Q: What does LDA give for orthorhombic ordered V2Al0.5Ga0.5 in No. 65?
A: The volume is 13.3 Å³/atom.

Task: estimate the BEEF-vdW result for trigonal Sb4TeSe3Cl4 in No. 156 ((0001) biaxial strain, ε = -0.8%).
Answer: volume 32.1 Å³/atom

Q: What does r²SCAN give for tetragonal Ti4CoCu8Al3 in No. 123 (at a pressure of 12 GPa)?
A: The volume is 12.4 Å³/atom.

Task: estimate the GGA-PBEsol result for tetragonal CrPt2In in No. 123 ((001) biaxial strain, ε = +2.4%).
Answer: volume 16.1 Å³/atom

Task: estimate the HSE result for Li2PtH6 in Fm-3m.
Answer: volume 8.2 Å³/atom

Q: What does PET-MAD-S 1.6+D3(BJ) (machine-learned potential) give for orthorhombic Cs3SbO4 in No. 44?
A: The volume is 25.5 Å³/atom.

Q: What does r²SCAN give for triclinic MgIn7La4Pt2Li2 in No. 1 ((001) biaxial strain, ε = -1.5%)?
A: The volume is 23.8 Å³/atom.

Q: What does GGA-PBEsol give for triclinic CsIBr6 in No. 2 (starting from the P-1 structure)?
A: The volume is 39.1 Å³/atom.

Task: estimate the EAM (force field) result for monoclinic NiPd2 in No. 12 (at a pressure of 16 GPa).
Answer: volume 12.6 Å³/atom

Task: estimate the MACE-MPA-0 (machine-learned potential) result for L10 CoPt in No. 123.
Answer: volume 13.5 Å³/atom
Experimentally, it has a volume of 13.34 Å³/atom (diffraction).

Task: estimate the BEEF-vdW result for monoclinic Cr3WTi2C6 in No. 12.
Answer: volume 9.5 Å³/atom

Q: What does HSE06+D3 give for triclinic IAtCl2 in No. 2?
A: The volume is 39.0 Å³/atom.

Q: What does GGA-PBEsol give for monoclinic Y3Te2S2 in No. 12?
A: The volume is 28.6 Å³/atom.

Q: What does r²SCAN give for Co2Ni3Cu2Al7 in Amm2 (-3% biaxial strain in the (010) plane)?
A: The volume is 11.4 Å³/atom.

Task: estimate the BEEF-vdW result for triclinic C34H42N6NiS4 in No. 2 (remark: doubtful: the cell isn't fully relaxed).
Answer: volume 11.2 Å³/atom
When it is measured, the volume is 10.96 Å³/atom (296 K, diffraction).

Q: What does r²SCAN+D3(BJ) give for TiSnPtSe6 in P3m1?
A: The volume is 23.2 Å³/atom.

Task: estimate the PBE+U result for orthorhombic Mg2CrAsO6 in No. 63.
Answer: volume 13.6 Å³/atom

Task: estimate the HSE result for orthorhombic CaZn2O3 in No. 71 (at a pressure of 20 GPa).
Answer: volume 10.3 Å³/atom

Task: estimate the PET-MAD-S 1.6 (machine-learned potential) result for NiTe2 in Pa-3.
Answer: volume 21.9 Å³/atom
When NiTe2 (P-3m1) is measured, the volume is 22.94 Å³/atom (diffraction).

Q: What does PET-OMat-S (machine-learned potential) give for tetragonal ZnGa2GeN4 in No. 121?
A: The volume is 11.7 Å³/atom.

Task: estimate the MACE-MPA-0 (machine-learned potential) result for monoclinic Ca2SiTe4 in No. 10 (remark: doubtful: it relaxed to a cell whose proportions differ from the given one's by over 8%).
Answer: volume 30.6 Å³/atom

Q: What does PET-OMat-S (machine-learned potential) give for Pt2Pd3Cu in P4/mmm (-0.8% uniaxial strain along [100])?
A: The volume is 14.8 Å³/atom.

Q: What does GGA-PBEsol give for cubic Cs2NaIrCl6 in No. 225?
A: The volume is 26.5 Å³/atom.

Q: What does GGA-PBEsol give for Ba3PbW2O6F8 in P1?
A: The volume is 15.2 Å³/atom.

Task: estimate the PET-OMAD-S (machine-learned potential) result for tetragonal CaGeTe2 in No. 123.
Answer: volume 28.6 Å³/atom

Q: What does GGA-PBEsol give for orthorhombic Ir6LiAl5 in No. 65 (+0.5% [001] uniaxial strain)?
A: The volume is 13.1 Å³/atom.

Q: What does r²SCAN give for SnHg3Se4 in I-42m?
A: The volume is 31.7 Å³/atom.

Q: What does r²SCAN give for cubic potassium hexachlorotantalate(IV) in No. 225 ((110) biaxial strain, ε = +1%)?
A: The volume is 27.1 Å³/atom.
Measurements on unstrained K2TaCl6 (Fm-3m) find a volume of 27.72 Å³/atom (293 K, diffraction).

Task: estimate the GGA-PBEsol result for monoclinic HfW3N4 in No. 12.
Answer: volume 10.3 Å³/atom

Q: What does r²SCAN give for tetragonal PdCoSn in No. 129 (remark: doubtful)?
A: The volume is 16.5 Å³/atom.

Q: What does rev-vdW-DF2 give for SrPtGe3 in I4mm (-1.5% biaxial strain in the (001) plane)?
A: The volume is 21.2 Å³/atom.

Task: estimate the r²SCAN result for cubic BaFeO3 in Pm-3m.
Answer: volume 12.2 Å³/atom
Measurements on BaFeO3 (R3m) find a volume of 13.08 Å³/atom (293 K, diffraction).